First-principles data

Li2TiSiO5 in P4/nmm, tetragonal; r2SCAN+D4; energy of formation: -3.0 eV/atom
ZrTaRu2 in Fm-3m; r2SCAN; energy of formation: -0.5 eV/atom
PrAsOS2 in P2_1/c, monoclinic; PBE; energy of formation: -1.6 eV/atom
elpasolite Cs2NaLaF6 in Fm-3m; r2SCAN; energy of formation: -3.5 eV/atom
PtAs2 in Pa-3, cubic; r2SCAN+rVV10; energy of formation: -0.6 eV/atom; vs experimental value: formation enthalpy = -175.7 kJ/mol (powder, 298 K, torsion effusion decomposition pressures)
SrCrO2 in Amm2, orthorhombic; r2SCAN+U; energy of formation: -2.5 eV/atom
CaF2·4H2O in P1; r2SCAN+D3; energy of formation: -1.7 eV/atom
B1 PbTe; PBE; energy of formation: -0.4 eV/atom; vs experimental value: formation enthalpy = -16.7 kcal/mol (altaite)